First-principles data

crystal & space group & system & functional & remark & result & observed \\
\hline
ordered LiBa$_{0.5}$Ca$_{0.5}$As & P$\bar{3}$m1 & - & MACE-MPA-0 (machine-learned potential) & - & compression modulus 41 GPa & - \\
Ir$_3$Rb$_2$CsS$_6$ & Cm & - & r2SCAN+SOC & doubtful: it includes the strain energy of another functional's geometry & E$_f$ -0.84 eV atom⁻¹ & - \\
Sc3IrRuTl & I4/mmm & - & HSE06 & - & calculated electronic band gap 0.00 eV & - \\
CuHgCa$_2$P$_2$ & P$\bar{6}$m2 & - & PBEsol & without LO-TO splitting & top zone-centre optical mode 333 cm-1 & - \\
In4SbBi3 & P-43m & - & HSE12s & - & average volume per atom 37.4 Å³/atom & - \\
ordered Zr$_{0.2}$Ti$_{0.8}$C & I4/m & on the lattice of TaTi4C5 & PBEsol & - & calculated electronic band gap 0.00 eV & - \\
MnPtRhTa & I$\bar{4}$m2 & - & MACE-MPA-0 (machine-learned potential) & - & average volume per atom 15.3 Å³/atom & - \\
Ge5Si3 & Cm & -2% biaxial strain in the (010) plane & HSE06 & - & longest Si–neighbour distance in the first coordination sphere 2.401 Å; relative change in the (010) interplanar spacing 0.960 % & - \\
Al$_2$CuCo$_3$ & P4mm & - & r2SCAN & - & magnetization M 0.46 μB per atom & - \\
CdHgS2 & Cm & - & DD-RSH-CAM & - & calculated direct gap E$_g$,dir 1.452 eV & - \\
Ga3P2Sb & I-4m2 & at 3 GPa & PBEsol & - & calculated electronic band gap 0.50 eV & Ga3P2Sb (alloy, F-43m): band gap = 1.65 eV (film) \\
ordered Cd$_{0.4}$Zn$_{0.6}$S$_{0.2}$Se$_{0.8}$ & R3m & - & Stillinger-Weber (force field) & - & compression modulus 64 GPa & - \\
Sr$_6$AsN & C2/m & -3% uniaxial strain along [100], other dimensions held & CHGNet 0.3.0 (machine-learned potential) & without LO-TO splitting & top zone-centre optical mode 219 cm-1 & - \\
ordered Si$_{0.5}$Ge$_{0.5}$ & P$\bar{4}$m2 & +3% uniaxial strain along [100] & Tersoff (force field) & - & ΔE vs. the undeformed cell 8.493 meV/atom; uniaxial tensile stress (negative in compression) 4.276 GPa & - \\
wurtzite CdS & - & - & PET-OMAD-S+D3(BJ) (machine-learned potential) & - & average volume per atom 24.0 Å³/atom & volume = 25.12 Å³/atom (diffraction) \\
Cu$_2$CaSiO$_4$ & I$\bar{4}$2m & - & PBEsol & - & average volume per atom 11.6 Å³/atom & - \\
Au$_2$Cs$_4$HCl & P2/m & - & PBEsol & - & average volume per atom 40.8 Å³/atom & - \\
PbCdSTe & Pmm2 & - & r2SCAN0 & - & calculated direct gap E$_g$,dir 1.482 eV & - \\
ScGaCu$_2$S$_4$ & I$\bar{4}$2m & on the lattice of Cu2GaAlS4 & r2SCAN & - & static ε$_r$ 10.4 & - \\
hexagonal BaBr$_2$ & - & +3% uniaxial strain along [1-100] & LDA & - & ΔE vs. the undeformed cell 3.077 meV/atom; uniaxial tensile stress (negative in compression) 1.058 GPa & - \\
Sc$_4$Ba$_3$O$_9$ & R$\bar{3}$m & on the lattice of Ba3Lu4O9 & r2SCAN & - & ⟨d$_{NN}$⟩ 2.265 Å; ⟨d$_{NN}$⟩ (Sc site, 6-fold coordination) 2.211 Å & - \\
ZrMg$_2$N$_2$ & P$\bar{3}$m1 & - & PET-OMAD-S (machine-learned potential) & - & average volume per atom 13.5 Å³/atom & - \\
CaAsS$_3$ & R$\bar{3}$ & - & SCAN & - & reciprocal of the direction-averaged inverse hole effective mass 1.755 mₑ & - \\
Ag$_4$CaP$_2$ & Cmmm & at 5 GPa & LDA & - & average volume per atom 16.5 Å³/atom & - \\
beta-cristobalite SiO$_2$ & I$\bar{4}$2d & +3% shear strain between [110] and [001] & evGW0@r2SCAN & - & calculated electronic band gap 9.43 eV & unstrained SiO2 (phase not stated): band gap = 9.0 eV (300 K) \\
ordered Ga$_{0.5}$Al$_{0.5}$As & R3m & - & HSE06 & - & calculated electronic band gap 1.81 eV & - \\
Cr$_5$V$_3$ & P4/mmm & - & AM05 & - & average volume per atom 11.7 Å³/atom & - \\
SbRh$_3$ & Pm$\bar{3}$m & - & LDA & - & mean density of states in a window of roughly ±0.2 eV centred on E$_F$ 0.610 states/eV per atom; average Fermi velocity 3.226 10⁵ m/s & - \\
Co$_2$Cr & C2/m & on the lattice of CrRh2 & HSE06 & - & calculated electronic band gap 0.00 eV & - \\
AlLiO$_2$ & Pna2$_1$ & - & MACE-MPA-0 (machine-learned potential) & - & E$_f$ -2.87 eV atom⁻¹ & AlLiO2 (P41212): formation enthalpy = -1188 kJ/mol (298.15 K, isoperibol solution calorimetry) \\
ZnSe & P3m1 & +2% biaxial strain in the (0001) plane & PBEsol & - & frequency of the lowest Γ-point optical mode (negative values denote imaginary frequencies) 25.62 cm-1 & - \\
CdMg$_2$O$_3$ & Pmmm & on the lattice of Mg2ZnO3 & r2SCAN & - & ⟨d$_{NN}$⟩ 2.063 Å; ⟨d$_{NN}$⟩ (Cd site, 6-fold coordination) 2.163 Å & - \\